Simulation summary

In the lab, CdTe (F-43m) shows a volume of 34.01 Å³/atom (diffraction). Within PET-MAD-S 1.6 (machine-learned potential), CdTe [P63/mmc] is found to have a volume of 34 Å^3/atom.